Calculated properties

We ran MVS on Ca3N6W2 in #139 (+2% biaxial strain in the (001) plane) and found that its mean density of states in a window of roughly ±0.4 eV centred on EF is 0.071 states/eV per atom.
We ran DFT-LDA on As2PbSn in #160 (+2.4% shear strain between [11-20] and [1-100]) and found that its mean density of states in a window of roughly ±0.2 eV centred on EF is 0.467 states/eV per atom and its mean magnitude of the group velocity on the Fermi surface is 7.760 10⁵ m/s.
We ran r²SCAN+D3(BJ) on C5H3ClN2O2 in P1 (at 4 GPa) and found that its cell volume per atom is 9.5 Å3/atom. As measured, C5H3ClN2O2 (P1) at ambient pressure has a volume of 11.50 Å³/atom (100 K, diffraction).
We ran HSE on Ta2Sn in I4/mmm and found that its θD from elastic constants is 326.0 K.
We ran GGA-PBEsol on V10Ru in C2/m (-1% biaxial strain in the (001) plane) and found that its cell volume per atom is 12.8 Å3/atom.
When FHg in #225 is calculated with r²SCAN+D3(BJ), the D_calc is 10.49 g/cm3, the mean nearest-neighbour distance is 2.591 Å, the lattice parameter a is 5.181 Å and the min. NN distance for Hg is 2.591 Å. Experiment gives FHg (I4/mmm) a density of 8.73 g/cm³ (288 K).
We ran PET-MAD-S 1.6+D3(BJ) (machine-learned potential) on In2S3 in #166 and found that its cell volume per atom is 24.2 Å3/atom. When In2S3 (R-3c) is measured, the volume is 21.83 Å³/atom (diffraction).
When GaInSSe in #31 (+2% biaxial strain in the (001) plane, other dimensions held) is calculated with GW (G₀W₀@PBEsol), the calculated energy band gap is 2.16 eV.